- delta-YH2: r2SCAN enthalpy of formation -0.8 eV atom⁻¹; vs expt.: formation enthalpy = -225 kJ/mol
- Ba3Si2As4 (#15): AMSET (on r2SCAN's bands) electron mobility (μe) of the cell's absorber 35.7 cm2/V·s, hole mobility (μh) of the cell's absorber 4.2 cm2/V·s
- YBO3 (#167), (10-17) surface: r2SCAN (remark: perhaps lowered by a distortion) E_surf 1.0 J m-2
- CsH2PO2 (#62): r2SCAN mean atomic volume 18 Å^3/atom; vs expt.: volume = 18.31 Å³/atom (298 K, diffraction)
- Li6O(AsO4)Br (#216): r2SCAN mean atomic volume 12 Å^3/atom
- Tl2SnSb2Se6 (#147): r2SCAN+rVV10 theoretical density 6.29 g/cm³, decomposition energy ΔEd (compound minus competing phases) 18 meV atom⁻¹, cohesive energy 3.09 eV atom⁻¹
- Co2P3O10 (#2): r2SCAN+U+rVV10 theoretical density 3.33 g/cm³, decomposition energy ΔEd (compound minus competing phases) 64 meV atom⁻¹
- LiCaH (#129), (103) surface: r2SCAN E_surf 0.5 J m-2
- CuAl2-type Fe2B: PBEsol+DMFT at 600 K with a fixed double counting spectral weight on magnetic ions normalised to the total at the poorer edge of the DMFT energy gap, assigned 0 if there is no gap or a broad band sets it 0.00 %, DMFT average long-lived local moment per Fe atom 1.09 Bohr magnetons
- LuAsP4 (#11): HSE06 computed direct band gap 1.14 eV, computed band gap in the presence of spin-orbit coupling 0.75 eV
- Na2ZnSn3 (#8), temperature: 300, bands: hse06, doping: 20: Boltzmann transport in two models of scattering (r2SCAN's bands fitted to HSE06's, with spin-orbit coupling) two-signed thermoelectric power at T = 300 K 6 μV K⁻¹
- MgAgAs-type TiPtGe: r2SCAN+rVV10 enthalpy of formation -1.0 eV atom⁻¹
- KNa2BO3 (#59): r2SCAN bulk elastic modulus 54 GPa
- Fe3SnSi2 (#191): r2SCAN largest atomic magnetic moment 2.17 Bohr magnetons, saturation magnetic polarisation Js 0.00 T, spin polarization ratio at the Fermi energy (absolute value) 0.00 %, energy by which FM order is favored over the best competing order -31 meV per magnetic atom
- zircon-type ScPO4: diffusion Monte Carlo on cohesion (with LDA's fixed nodes) DMC cohesive energy 6.33 eV atom⁻¹
- MnFe4 (#69): PBEsol+DMFT at 600 K with a fixed double counting spectral weight on magnetic ions normalised to the total at the poorer edge of the DMFT energy gap, assigned 0 if there is no gap or a broad band sets it 0.00 %, DMFT average long-lived local moment per Mn atom 2.74 Bohr magnetons